Computed values

At the AM05 level, a (11-20) slab of LiO<sub>3</sub>Re (space group R3c, no. 161) (thickness t = 5.1 Å) (remark: doubtful: it includes the strain energy of another functional's geometry) shows a surface energy of 1.27 J/m2.
According to r2SCAN meta-GGA, the Ag<sub>Au</sub> defect (next to 12 Au) in Au<sub>3</sub>Ni (space group P4/mmm, no. 123) (1 out of 24) has a N(E) within ~0.4 eV of E<sub>F</sub> of 0.846 states/eV per atom.
At the MACE-MPA-0 (machine-learned potential) level, a (100) slab of AuNbRu (space group Cmcm, no. 63) (thickness t = 9.2 Å) shows a surface energy of 1.73 J/m2.
At the PET-MAD-S 1.6 (machine-learned potential) level, Al<sub>4</sub>As<sub>4</sub>GaP (space group Imm2, no. 44) (remark: without LO-TO splitting) shows a highest optical phonon frequency at Γ of 424 1/cm.
At the DFT-LDA level, the Cd<sub>In</sub> defect (9-fold site) in AgIn<sub>5</sub> (space group I4/mcm, no. 140) (1 out of 20) (remark: doubtful: it includes the strain energy of another functional's geometry) shows an energy of substitution of -0.08 eV.
At the HSE06 hybrid DFT level, In<sub>2</sub>Rh<sub>3</sub>Ti (space group P4/mmm, no. 123) shows an atomic volume of 15.8 A^3/atom.
According to optB88-vdW, the O<sub>S</sub> defect (3-fold site) in Ge<sub>4</sub>S<sub>2</sub>SnTe<sub>3</sub> (space group Cm, no. 8) (1 out of 6) (remark: doubtful: it includes the strain energy of another functional's geometry) has an energy of substitution of -1.13 eV.
According to PET-OMat-S (machine-learned potential), a (11-20) slab of CuSiY (space group P-6m2, no. 187) (thickness t = 12.2 Å) has a surface energy of 1.51 J/m2.
According to HSE06 hybrid DFT, the Ca<sub>Sc</sub> defect (site 1 of 3) in AlN<sub>2</sub>Sc (space group P4mm, no. 99) (1 out of 12) has a calculated widest gap in the density of states around E<sub>F</sub> of 1.224 eV and a calculated HOMO-LUMO gap of 0.000 eV.
At the EAM (force field) level, TaCoCuAl (space group F-43m) (remark: without LO-TO splitting) shows a highest optical phonon frequency at Γ of 261 1/cm.
According to r2SCAN meta-GGA, the neutral Au<sub>As</sub> defect (site 1 of 2) in As<sub>5</sub>AuSr<sub>8</sub> (space group I-4, no. 82) (supercell size: 28 atoms) has a largest local spin magnetic moment μ<sub>spin</sub> of 0.132 Bohr magnetons.
According to r²SCAN+rVV10, the Pb<sub>Ga</sub> defect in Ga<sub>2</sub>LaNi<sub>4</sub>Zr (space group P-6m2, no. 187) (1 out of 8) has a N(E) within ~0.4 eV of E<sub>F</sub> of 0.667 states/eV per atom.
At the DFT (PBEsol) level, Ag substituting for Au (6-fold site) in Ba2Pt5Au5 (space group Pmmm) (1 in 10) shows a N(E) within ~0.4 eV of E<sub>F</sub> of 0.458 states/eV per atom.
According to DFT (PBEsol), N<sub>4</sub>NbTaZn (space group Imma, no. 74) has a theoretical density of 7.993 g/cc, a ⟨d<sub>NN</sub>⟩ of 2.051 angstrom, a cell parameter a of 6.146 angstrom, a unit-cell parameter b of 6.148 angstrom, a c-axis lattice parameter of 8.693 angstrom and a mean separation ⟨d⟩ between tantalum and its 6 closest neighbors of 2.086 angstrom.
According to r²SCAN+SOC, the neutral Ca<sub>Pb</sub> defect in CaPbSe<sub>4</sub>Sr<sub>2</sub> (space group P2/m, no. 10) (32-atom cell, μ<sub>i</sub> = μ<sub>i</sub>(pure element)) has a formation energy E<sub>f</sub> of -3.57 eV.
At the r2SCAN meta-GGA level, the (10-10) surface of SrAu2AgZn2 (space group P-3m1) (11.6 Å film) shows a workfunction of 3.98 eV.
At the r2SCAN meta-GGA level, A15 Mo3Ge (space group Pm-3n) shows a theoretical density of 9.937 g/cc, a ⟨d<sub>NN</sub>⟩ of 2.542 angstrom, a cell parameter a of 4.939 angstrom and a mean separation ⟨d⟩ between molybdenum and its 14 closest neighbors of 2.870 angstrom. Measurements on it find a density of 9.97 g/cm³ (β-W type, X-ray density) and a = 4.933 Å (polycrystal).
At the r2SCAN meta-GGA level, AlBa<sub>2</sub>Ga<sub>3</sub>O<sub>8</sub> (space group P3, no. 143) (remark: doubtful: the cell and its end members may not have kept one structure) shows a mixing energy relative to BaAl<sub>2</sub>O<sub>4</sub> and BaGa<sub>2</sub>O<sub>4</sub> in the P6322 structure of 1.780 meV per atom.
At the HISS level, a (11-20) slab of NiPt<sub>2</sub>Ru<sub>3</sub> (space group P3m1, no. 156) (thickness t = 6.8 Å) shows a calculated energy band gap of 0.00 eV.
At the DFT-LDA level, GeSSnTe (space group Pm, no. 6) shows an effective mass of electrons of 0.26 m_e.
According to DFT (PBEsol), ZrCo3Ni3Si6 (space group Cmm2) has a magnetic moment per atom of 0.03 μ_B/atom.
At the r2SCAN meta-GGA level, a two-dimensional crystal of Hf<sub>3</sub>Se<sub>6</sub>Te<sub>2</sub>Zr (space group Cm, no. 8) (1-layer) shows an electron affinity χ of 4.92 eV.
At the r2SCAN meta-GGA level, Sc2ZnAl2 (space group P4/mbm) shows a formation energy of -0.44 eV atom⁻¹.
At the r2SCAN meta-GGA level, a two-dimensional crystal of ScSe<sub>2</sub> (space group P-1, no. 2) (layer count 3) shows a calculated smallest valence-to-conduction band gap at the same k-point of 1.921 eV.
According to r²SCAN+D3(BJ), BrClO<sub>2</sub>Tl<sub>2</sub> (space group Pmm2, no. 25) has a calculated widest gap in the density of states around E<sub>F</sub> of 1.062 eV and a calculated HOMO-LUMO gap of 1.062 eV.
According to r2SCAN meta-GGA, the neutral v<sub>O</sub> defect in B<sub>2</sub>GeMnO<sub>6</sub> (space group R-3, no. 148) (supercell size: 40 atoms) has a calculated widest gap in the density of states around E<sub>F</sub> of 2.912 eV and a calculated HOMO-LUMO gap of 2.912 eV.
According to DFT-LDA, the Bi<sub>S</sub> defect (3-fold site) in a sheet of S<sub>3</sub>Sc<sub>2</sub> (1 out of 21) (remark: doubtful) has a workfunction of 5.66 eV.
At the HSE06 hybrid DFT level, the neutral Te<sub>i</sub> defect in Hg<sub>6</sub>MgTe<sub>7</sub> (space group Cm, no. 8) (supercell size: 42 atoms) shows a calculated widest gap in the density of states around E<sub>F</sub> of 0.291 eV and a calculated HOMO-LUMO gap of 0.291 eV.
According to optB88-vdW, Ga<sub>4</sub>HgP<sub>4</sub>Se (space group R3m, no. 160) (remark: doubtful: it includes the strain energy of another functional's geometry) has a formation energy of -0.36 eV atom⁻¹.
At the TPSS level, a sheet of GeSe (space group R-3m) (3 layers) shows an effective mass of electrons of 0.28 m_e.
At the MACE-MPA-0 (machine-learned potential) level, the neutral v<sub>Pd</sub> defect (9-fold site) in Bi<sub>2</sub>Pd<sub>2</sub>Sr (space group P-1, no. 2) (30-atom cell, μ<sub>i</sub> = μ<sub>i</sub>(pure element)) shows a formation energy E<sub>f</sub> of 0.78 eV.
At the HSE06 hybrid DFT level, Ta substituting for Nb (site 3 of 3) in Nb5Ru6Pt (space group C2/m) (1 in 10) (remark: doubtful: the cells may differ in a second way, such as a distortion that only some of them made, so their differences needn't come from the stated change) shows an energy of substitution of -0.43 eV.